First-principles data

| formula | symmetry | case | measured | functional | remark | result |
|---|---|---|---|---|---|---|
| MnAl | Pm-3m | -1% biaxial strain in the (111) plane | unstrained MnAl (τ, P4/mmm): ordered moment = 1.94 μB (for Mn) | r2SCAN meta-GGA | - | DOS near EF (about ±0.2 eV) 0.515 states/eV per atom; average Fermi velocity 5.498 10⁵ m/s; DOS spin polarization near EF -39.87 %; largest local spin magnetic moment μ_spin 3.358 μB; average in-plane stress (σxx + σyy)/2 (tensile > 0) -2.689 GPa |
| ZrPb3O8 | C222 | - | - | revTPSS | doubtful: it includes the strain energy of another functional's geometry | formation energy referenced to the I41/amd phases of PbO2 and ZrO2 18.54 meV atom⁻¹ |
| LaCoAs | I41md | in the LaRhAs lattice | - | r2SCAN meta-GGA | - | mean nearest-neighbor separation 2.682 Å; average of the 3 shortest interatomic distances from the Co site 2.461 Å |
| MoAg2Cu | I4/mmm | - | - | MACE-MPA-0 (machine-learned potential) | - | G_VRH 38.22 GPa; Hill Young's modulus EH 104.5 GPa; elastic modulus C11 155.9 GPa; elastic modulus C12 128.9 GPa; elastic modulus C13 114.3 GPa; elastic modulus C33 151.2 GPa |
| SrNb2O6 | C2/m | - | - | r²SCAN+D3(BJ)-ATM | - | average high-frequency dielectric constant 3.865; static refractive index n(0) averaged over directions 1.966 |
| Zn3TeN4 | I-42m | - | - | PET-OMat-S (machine-learned potential) | without LO-TO splitting | highest Γ-point phonon frequency 644 cm-1 |
| MgPt2In | P4/mmm | - | - | DFT (PBEsol) | - | DOS near EF (about ±0.2 eV) 0.236 states/eV per atom; average Fermi velocity 10.55 10⁵ m/s; G_VRH 62.09 GPa; Hill Young's modulus EH 164.6 GPa; elastic modulus C11 217.2 GPa; elastic modulus C12 113.9 GPa |
| KIrF6 | R-3m | - | - | Hartree-Fock | - | cell volume per atom 17.0 A^3/atom |
| Mg2LiNi | P4/mmm | - | - | DFT (PBEsol) | - | DOS near EF (about ±0.2 eV) 0.584 states/eV per atom; G_VRH 31.05 GPa; Hill Young's modulus EH 78.77 GPa; elastic modulus C11 114.4 GPa; elastic modulus C12 12.65 GPa; elastic modulus C13 46.42 GPa |
| ZnMoPt6 | P4/mmm | - | - | DFT (PBEsol) | - | DOS near EF (about ±0.2 eV) 0.662 states/eV per atom; G_VRH 106.0 GPa; Hill Young's modulus EH 280.9 GPa; elastic modulus C11 379.2 GPa; elastic modulus C12 211.8 GPa; elastic modulus C13 215.0 GPa |
| Al4Se3O2 | C2/m | - | - | DFT (PBEsol) | - | lowest optical phonon frequency at Γ (imaginary shown as negative) 63.45 cm-1 |
| CdZn3SeTeS2 | Pmm2 | - | - | r2SCAN meta-GGA | doubtful | reciprocal of the direction-averaged inverse hole effective mass 0.319 m_e |
| LaNi2B2C | I4/mmm | in the LaIr2B2C lattice | - | r2SCAN meta-GGA | - | lowest optical phonon frequency at Γ (imaginary shown as negative) 112.1 cm-1 |
| MgLiCuZn | F-43m | - | - | DFT (PBEsol) | - | K0 56 GPa |
| Co5Ge | P2/m | - | - | PBEsol+SOC | - | calculated band gap 0.00 eV |
| FeGe2 | I4/mcm | - | ordered moment = 1.2 μB (for Fe) | HSEsol | - | DOS near EF (about ±0.2 eV) 0.209 states/eV per atom; DOS spin polarization near EF 53.98 %; largest local spin magnetic moment μ_spin 2.535 μB |
| TlInCl3 | R3 | -0.75% biaxial strain in the (0001) plane | - | DFT (PBEsol) | - | low-frequency dielectric constant 13.7 |
| Li2AgPO4 | I-42m | - | - | r2SCAN meta-GGA | - | cell volume per atom 10.8 A^3/atom |
| vacancy-ordered double perovskite Rb2SnCl6 | Fm-3m | -2% uniaxial strain along [001] | - | DFT (PBEsol) | - | elastic strain energy 0.478 meV atom⁻¹; σ_uniaxial (tensile > 0) -0.258 GPa |
| Hg3ZnSeTe3 | Pmm2 | +2.4% biaxial strain in the (001) plane, other dimensions held | - | HSE06 hybrid DFT | - | calculated lowest direct band-gap energy E_dir 0.197 eV |
| SrSiN2 | I-42d | - | - | PET-MAD-S 1.6 (machine-learned potential) | - | G_VRH 72.55 GPa; Hill Young's modulus EH 185.8 GPa; elastic modulus C11 312.0 GPa; elastic modulus C12 64.31 GPa; elastic modulus C13 106.6 GPa; elastic modulus C33 149.5 GPa |
| Ta4ZrRh | P4/mmm | - | - | r2SCAN meta-GGA | doubtful | out-of-plane (c-axis) ρλ product 13.36 10⁻¹⁶ Ω m² |
| BiSeBr | R3m | - | - | r²SCAN+D3(BJ) | - | lowest optical phonon frequency at Γ (imaginary shown as negative) 73.88 cm-1; mean phonon thermal conductivity κph at a temperature of 300 K 2.577 W/(m K); κ_lat ⊥ c at room temperature 3.449 W/(m K); c-axis phonon thermal conductivity κph at room temperature 0.832 W/(m K); direction-averaged lattice contribution to the thermal conductivity at room temperature with every element isotopically pure 2.588 W/(m K) |
| SrSbO3 | R-3 | - | - | SevenNet-l3i5 (machine-learned potential) | doubtful: the cell is unstable against strain in DFT | elastic modulus C44 34.49 GPa; Hill-averaged Poisson ratio 0.344; polycrystalline P-wave velocity 5.500 km/s; vt (polycrystal) 2.682 km/s; Debye temperature from elastic wave velocities 365.4 K |